{"compound": "CdTe", "method": "PET-MAD-S 1.6 (machine-learned potential)", "volume per atom [Å3/atom]": 35.2, "observed": "volume = 34.01 Å³/atom (diffraction)"}